Calculated properties

crystal  space group  case  theory  remark  volume per atom [Å³/atom]  experimental value
PbMg2H6  P4/mmm  -  vdW-DF-C09  -  12.9  -
SrCu3O4  Cmmm  uniaxial strain ∥ [010]: -1%  DFT-r2SCAN  -  13.2  -
Pd2Ag2Al  I4/mmm  -  DFT-PBEsol  -  15.1  -
γ-TaNO  -  biaxial ε∥ = -2.4%, (001) plane  r²SCAN+D3(BJ)  -  12.9  unstrained TaNO (C2/m): volume 13.51 Å³/atom (diffraction)
ordered In0.8Al0.2As0.8Sb0.2  R3m  -  DFT-HSE06  -  28.6  -
CoB  I41/amd  -  DFT-r2SCAN  -  7.6  CoB (Pnma): volume 7.86 Å³/atom (diffraction)
ordered Hg0.75Zn0.25S0.5Te0.5  Pmm2  -  Stillinger-Weber (force field)  -  27.7  -
PtBr2ClI  C2/m  -  rev-vdW-DF2  -  27.6  -
BeSO4  I-4  at 1.5 GPa  AM05  -  11.6  BeSO4 (I-4) at ambient pressure: volume 11.59 Å³/atom (diffraction)
trigonal BaSi2  P-3m1  -  rev-vdW-DF2  -  25.5  volume 25.20 Å³/atom (diffraction)
Co3Si  Fm-3m  -  optB88-vdW  -  10.8  -
ordered Rb0.5Cs0.5NaSe0.5S0.5  Imm2  -  DFT-r2SCAN  -  30.8  -
10H-SiC  P3m1  uniaxial strain ∥ [0001]: -0.5%  Tersoff (force field)  -  10.3  unstrained SiC (P3m1): volume 10.34 Å³/atom (diffraction)
Zn4Se3Te  Pmm2  -  BEEF-vdW  doubtful: it relaxed to a cell whose proportions differ from the given one's by over 8%  27.2  -
GaB4As2P2Sb  P1  -  MS-B86bl  -  15.3  -
ordered YSn0.75Ge0.25  Cm  -  DFT-HSE06  -  26.2  -
VPd2Au  P4/mmm  -  PET-OMAD-S (machine-learned potential)  -  14.7  -
NiSnF6  R-3  -  DFT-PBEsol  -  13.0  volume 13.18 Å³/atom (diffraction)
Au2InBi2Sb  P-4m2  -  DFT-r2SCAN  -  27.1  -
MoAgNi2  I-4m2  -  BEEF-vdW  -  13.8  -
PbGe2  Imm2  -  DFT-HSE06  -  28.5  -
NaGaAs  C2/m  at 1.5 GPa  DFT-PBEsol  -  22.1  -
chalcopyrite MgSiN2  -  biaxial ε∥ = +1%, (001) plane  PET-OMAD-S (machine-learned potential)  -  10.7  -
rhombohedral Ni3Se2  R32  -  WC  -  14.9  volume 15.22 Å³/atom (diffraction)